{"formula": "Hg4SeTe3", "sg": "P-43m", "xc": "DFT (PBE)", "G_VRH [GPa]": 12.38, "E_VRH [GPa]": 33.30, "C11 [GPa]": 45.43, "C12 [GPa]": 30.95, "C44 [GPa]": 17.74, "νH": 0.345}
{"formula": "ilmenite-type MgGeO3", "case": "on the lattice of MgTiO3", "xc": "PET-OMat-S (machine-learned potential)", "G_VRH [GPa]": 78.16, "E_VRH [GPa]": 195.9, "C11 [GPa]": 285.4, "C12 [GPa]": 98.41, "C13 [GPa]": 52.96, "C33 [GPa]": 227.9}
{"formula": "barium vanadium nickel oxide (Ba2VNiO6)", "sg": "P4/mmm", "xc": "PET-OMat-S (machine-learned potential)", "G_VRH [GPa]": 71.30, "E_VRH [GPa]": 175.7, "C11 [GPa]": 223.0, "C12 [GPa]": 82.34, "C13 [GPa]": 69.34, "C33 [GPa]": 132.9}
{"formula": "Zr6AlSiC4", "sg": "P-6m2", "xc": "PET-MAD-S 1.6 (machine-learned potential)", "G_VRH [GPa]": 100.0, "E_VRH [GPa]": 245.5, "C11 [GPa]": 290.3, "C12 [GPa]": 89.20, "C13 [GPa]": 89.00, "C33 [GPa]": 237.8}
{"formula": "K4PBr", "sg": "R-3m", "case": "on the lattice of K4PCl", "xc": "DFT (PBEsol)", "G_VRH [GPa]": 6.51, "E_VRH [GPa]": 16.88, "C11 [GPa]": 27.30, "C12 [GPa]": 11.10, "C13 [GPa]": 9.47, "C33 [GPa]": 15.34}
{"formula": "Al4P3As", "sg": "Amm2", "xc": "PET-OMAD-S+D3(BJ) (machine-learned potential)", "G_VRH [GPa]": 40.20, "E_VRH [GPa]": 103.9, "νH": 0.292, "empirically predicted hardness HV [GPa]": 6.070, "polycrystalline longitudinal elastic wave velocity vl [km/s]": 6.998, "polycrystalline transverse sound velocity [km/s]": 3.794}
{"formula": "CaMnS2", "sg": "R3m", "xc": "SevenNet-0 (machine-learned potential)", "remark": "not the ground state", "G_VRH [GPa]": 12.12, "E_VRH [GPa]": 33.28, "C11 [GPa]": 62.19, "C12 [GPa]": 35.44, "C13 [GPa]": 30.94, "C33 [GPa]": 72.78}
{"formula": "WRuIr2O8", "sg": "Cmmm", "xc": "PET-OMat-S (machine-learned potential)", "G_VRH [GPa]": 96.33, "E_VRH [GPa]": 256.4, "νH": 0.331, "polycrystalline longitudinal elastic wave velocity vl [km/s]": 6.207, "polycrystalline transverse sound velocity [km/s]": 3.122, "elastic-constant Debye temperature TD [K]": 466.4}
{"formula": "Rb2PtC2", "sg": "P-3m1", "xc": "r2SCAN meta-GGA", "G_VRH [GPa]": 17.78, "E_VRH [GPa]": 46.47, "C11 [GPa]": 39.50, "C12 [GPa]": 19.75, "C13 [GPa]": 8.12}
{"formula": "Fe2PtPd intermetallic", "sg": "I4/mmm", "xc": "EAM (force field)", "G_VRH [GPa]": 58.07, "E_VRH [GPa]": 158.0, "frequency of the highest optical mode at Γ in the computed cell [1/cm]": 248.8, "energy difference ΔE with respect to the Pmmm ordered configuration [meV/atom]": 0.870}
{"formula": "hafnium platinum sulfide (HfPtS4)", "sg": "P2/m", "xc": "PET-OMat-S+D3(BJ) (machine-learned potential)", "G_VRH [GPa]": 25.66, "E_VRH [GPa]": 64.43, "νH": 0.256}
{"formula": "Fe2CoCu", "sg": "Cmmm", "xc": "EAM (force field)", "G_VRH [GPa]": 41.38, "E_VRH [GPa]": 112.3, "νH": 0.357, "polycrystalline longitudinal elastic wave velocity vl [km/s]": 4.733, "polycrystalline transverse sound velocity [km/s]": 2.231, "elastic-constant Debye temperature TD [K]": 329.3}
{"formula": "wurtzite SiC", "xc": "MACE-MPA-0 (machine-learned potential)", "G_VRH [GPa]": 161.7, "E_VRH [GPa]": 388.8, "C11 [GPa]": 456.1, "C12 [GPa]": 132.9, "C13 [GPa]": 52.50, "C33 [GPa]": 572.6, "expt.": "SiC (phase not stated): shear modulus = 169 GPa (296 K, listed among synthetic fibers), Young's modulus = 410 GPa (ceramic, sintered)"}
{"formula": "Hf2W2CN3", "sg": "P-6m2", "xc": "PET-OMat-S (machine-learned potential)", "G_VRH [GPa]": 149.6, "E_VRH [GPa]": 382.6, "C11 [GPa]": 443.6, "C12 [GPa]": 138.8, "C13 [GPa]": 228.1, "C33 [GPa]": 569.1}
{"formula": "3R-WS2", "sg": "R3m", "xc": "DFT-LDA", "G_VRH [GPa]": 54.42, "E_VRH [GPa]": 130.6, "C11 [GPa]": 270.3, "C12 [GPa]": 62.13, "C13 [GPa]": 19.88, "expt.": "WS2 (P63/mmc): Young's modulus = 302.4 GPa (monolayer)"}
{"formula": "europium zinc sulfide (EuZnS2)", "sg": "R-3m", "xc": "MACE-MPA-0 (machine-learned potential)", "G_VRH [GPa]": 15.17, "E_VRH [GPa]": 42.21, "C11 [GPa]": 89.67, "C12 [GPa]": 59.15, "C13 [GPa]": 45.33, "C33 [GPa]": 103.8}
{"formula": "KTlI2", "sg": "P-3m1", "xc": "SevenNet-l3i5 (machine-learned potential)", "G_VRH [GPa]": 3.87, "E_VRH [GPa]": 10.58, "C11 [GPa]": 15.43, "C12 [GPa]": 11.04, "C13 [GPa]": 11.89, "C33 [GPa]": 20.00}
{"formula": "Si", "sg": "Ia-3", "xc": "r2SCAN meta-GGA", "remark": "doubtful", "G_VRH [GPa]": 68.96, "E_VRH [GPa]": 165.9, "νH": 0.203, "empirically predicted hardness HV [GPa]": 10.41, "polycrystalline longitudinal elastic wave velocity vl [km/s]": 8.525, "polycrystalline transverse sound velocity [km/s]": 5.205, "expt.": "Si (Fd-3m): shear modulus = 66.6 GPa (isotropic aggregate from single-crystal data), Young's modulus = 179 GPa (single crystal, 298 K, whisker), microindentation hardness = 1150 kgf/mm², longitudinal speed of sound = 8.43 km/s (approximate, anisotropic), transverse speed of sound = 5.35 km/s (298 K, isotropic average from elastic moduli); Si (diamond, Fd-3m): Poisson's ratio = 0.22 (single crystal)"}
{"formula": "Al2PAs", "sg": "R3m", "xc": "SevenNet-l3i5 (machine-learned potential)", "G_VRH [GPa]": 35.63, "E_VRH [GPa]": 92.68, "C11 [GPa]": 137.1, "C12 [GPa]": 56.74, "C13 [GPa]": 43.52, "C33 [GPa]": 136.1}
{"formula": "gallium arsenide (GaAs)", "sg": "P6_3/mmc", "xc": "GFN1-xTB (tight binding)", "G_VRH [GPa]": 17.49, "E_VRH [GPa]": 48.18, "energy relative to wurtzite [meV/atom]": 250.3, "expt.": "GaAs (F-43m): shear modulus = 46.6 GPa, Young's modulus = 117 GPa"}
{"formula": "wurtzite InP", "sg": "P6_3mc", "xc": "r2SCAN meta-GGA", "G_VRH [GPa]": 34.45, "E_VRH [GPa]": 88.41, "C11 [GPa]": 118.1, "C12 [GPa]": 49.14, "C13 [GPa]": 35.30, "expt.": "InP (F-43m): shear modulus = 34.3 GPa (isotropic average of measured elastic constants), Young's modulus = 89 GPa"}
{"formula": "titanium chromium nitride (Ti4CrN5)", "sg": "I4/m", "xc": "SevenNet-l3i5 (machine-learned potential)", "G_VRH [GPa]": 110.1, "E_VRH [GPa]": 288.5, "C11 [GPa]": 423.6, "C12 [GPa]": 174.0, "C13 [GPa]": 161.0, "C33 [GPa]": 448.0}
{"formula": "indium gallium antimonide (In2GaSb3)", "sg": "P3m1", "xc": "DFT (PBE)", "remark": "doubtful", "G_VRH [GPa]": 20.40, "E_VRH [GPa]": 52.04, "C11 [GPa]": 68.91, "C12 [GPa]": 22.31, "C13 [GPa]": 23.62, "C33 [GPa]": 70.81}
{"formula": "tungsten molybdenum sulfide (WMoS6)", "sg": "P4/mmm", "xc": "PET-MAD-S 1.6 (machine-learned potential)", "G_VRH [GPa]": 33.58, "E_VRH [GPa]": 91.55, "C11 [GPa]": 233.8, "C12 [GPa]": 53.65, "C13 [GPa]": 49.68, "C33 [GPa]": 229.7}